First-principles data

LDA predicts that Mg2Y3Al (space group P-3m1) has a volume of 24.1 A^3/atom.
HSE06+D3 gives C14H10 (space group P21, monoclinic) a volume of 9.7 A^3/atom. Experimentally, it has a volume of 10.09 Å³/atom (diffraction).
PBEsol predicts that Ti2Pt6B (space group Fm-3m) has a volume of 14.4 A^3/atom.
r2SCAN gives ZnCu2Ca2O2S2 (space group I4/mmm, tetragonal) (biaxially strained by +3% in the (100) plane) a volume of 15.2 A^3/atom.
HSE06 gives Mg3ZnSeS2Te (space group Pmm2) (Pmm2 order with 57% unlike pairs) a volume of 25.1 A^3/atom.
HSE06 predicts that lithium aluminate (space group I-42d, tetragonal) (I-4-type ordering) has a volume of 10.1 A^3/atom. In experiments on LiAlO2 (P41212), the volume is 10.52 Å³/atom (diffraction).
SevenNet-0 (machine-learned potential) gives Ba2CaTaSe6 (space group C2/m) a volume of 30.3 A^3/atom.
r2SCAN gives intermetallic SrCd2Pt (space group Cmcm, orthorhombic) a volume of 24.0 A^3/atom.
r2SCAN gives tantalum cobalt silicide (TaCo6Si5) (space group Cmmm, orthorhombic) (under 6 GPa pressure) a volume of 10.8 A^3/atom.
rev-vdW-DF2 gives arsenic monoselenide (space group F-43m, cubic) (under 4.5 GPa pressure) a volume of 27.5 A^3/atom. As measured, AsSe (P21/c) at ambient pressure has a volume of 26.63 Å³/atom (diffraction).
PET-OMAD-S (machine-learned potential) gives Ag12In3Au (space group Im-3m) a volume of 17.4 A^3/atom.
r²SCAN+D3(BJ) gives carbon disulfide (space group P63/mmc, hexagonal) a volume of 13.7 A^3/atom.
r2SCAN gives AlZnCo2Rh2Ti2 (space group Fmm2, orthorhombic) a volume of 13.1 A^3/atom.
PBEsol predicts that NiPd2Sn4 (space group Cm) (-3% biaxial strain in the (010) plane) has a volume of 18.9 A^3/atom.
r²SCAN+SOC gives intermetallic Hf7Mo (space group P4/mmm, tetragonal) a volume of 21.4 A^3/atom.
r2SCAN gives BaGe3Te4 (space group Pm, monoclinic) (biaxially strained by +0.75% in the (100) plane) a volume of 32.7 A^3/atom.